{"formula": "Ac8Co7TeO24", "sg": "R-3", "xc": "r2SCAN+U", "formation energy per atom [eV per atom]": -2.58}
{"formula": "triclinic Ir2Fe2Ca3O12", "sg": "No. 1", "xc": "r2SCAN+rVV10", "formation energy per atom [eV per atom]": -1.86}
{"formula": "hexagonal SnIrCe", "sg": "No. 189", "xc": "r2SCAN", "net magnetic moment μ [μ_B/atom]": 0.06}
{"formula": "cubic MoSeBr", "sg": "No. 216", "xc": "HSE06+D3", "net magnetic moment μ [μ_B/atom]": 0.00}
{"formula": "hexagonal ordered Ba0.5Sr0.5FeO3", "sg": "No. 186", "xc": "r2SCAN", "density [g/cm³]": 5.73, "decomposition energy (negative if stable) [meV atom⁻¹]": 46, "atomisation energy per atom [eV per atom]": 5.25}
{"formula": "orthorhombic NiO2", "sg": "No. 62", "xc": "r2SCAN", "V/N [A^3/atom]": 9.0}
{"formula": "rhombohedral ScLiCs2I6", "sg": "No. 166", "xc": "r2SCAN", "ε_elec from r2SCAN": 3.91}
{"formula": "CuAu-type GaCuTe2", "xc": "r2SCAN+rVV10", "net magnetic moment μ [μ_B/atom]": 0.00}
{"formula": "trigonal Mn5P2Te2", "sg": "No. 164", "xc": "r2SCAN", "formation energy per atom [eV per atom]": -0.54}
{"formula": "tetragonal Eu2RbF5", "sg": "No. 140", "xc": "PBE", "V/N [A^3/atom]": 19.4}
{"formula": "rhombohedral TiZn2Ca2N4", "sg": "No. 166", "xc": "HSE06", "calculated band gap [eV]": 1.27}
{"formula": "tetragonal Cd2Pd2Eu", "sg": "No. 139", "xc": "r2SCAN", "V/N [A^3/atom]": 22.0}
{"formula": "Cs4CrP2Te", "sg": "P2/m", "xc": "r2SCAN+rVV10", "V/N [A^3/atom]": 42.9}
{"formula": "tetragonal FeKRb2F6", "sg": "No. 87", "xc": "r2SCAN+U", "V/N [A^3/atom]": 17.4, "measured": "FeKRb2F6 (Fm-3m): volume = 17.44 Å³/atom (293 K, diffraction)"}
{"formula": "monoclinic ThTe2Se", "sg": "No. 11", "xc": "HSE06 with spin-orbit coupling", "difference between the minimum direct gap and the fundamental gap (HSE06+SOC) [eV]": 0.11}
{"formula": "Na5La6O6Br13", "sg": "P2", "case": "no spin", "xc": "r2SCAN", "formation energy per atom [eV per atom]": -2.55}
{"formula": "trigonal HfBeN2", "sg": "No. 156", "xc": "r2SCAN", "ε_elec from r2SCAN": 6.92}
{"formula": "cubic ordered Zr0.5Ti0.5Al2", "sg": "No. 216", "xc": "r2SCAN", "V/N [A^3/atom]": 16.8}
{"formula": "monoclinic FeCuF4", "sg": "No. 12", "xc": "r2SCAN", "V/N [A^3/atom]": 11.8}
{"formula": "monoclinic Fe2O3", "sg": "No. 5", "xc": "r2SCAN+U", "density [g/cm³]": 5.11, "decomposition energy (negative if stable) [meV atom⁻¹]": 49, "measured": "Fe2O3 (hematite, R-3c): density = 5200 kg/m³ (293 K)"}
{"formula": "rhombohedral Nb4MnN5", "sg": "No. 166", "xc": "r2SCAN", "V/N [A^3/atom]": 10.5}
{"formula": "triclinic VMnCsO4", "sg": "No. 1", "xc": "r2SCAN+U", "net magnetic moment μ [μ_B/atom]": 0.00}
{"formula": "tetragonal InAgI2", "sg": "No. 140", "xc": "r2SCAN+rVV10", "density [g/cm³]": 6.09, "decomposition energy (negative if stable) [meV atom⁻¹]": 52, "atomisation energy per atom [eV per atom]": 2.57}
{"formula": "TlIrOCl4", "sg": "C2/m", "xc": "vdW-DF3-opt2", "net magnetic moment μ [μ_B/atom]": 0.00}